As measured, LuFe2 (Fd-3m) has an ordered moment of 1.69 μB (polycrystal, for Fe, 4.2 K, 57Fe spin-echo NMR). We ran PBE+D3 on cubic Laves phase LuFe₂ and found that its Lu spin moment is 0.23 Bohr magnetons and its Fe spin moment is 1.72 Bohr magnetons.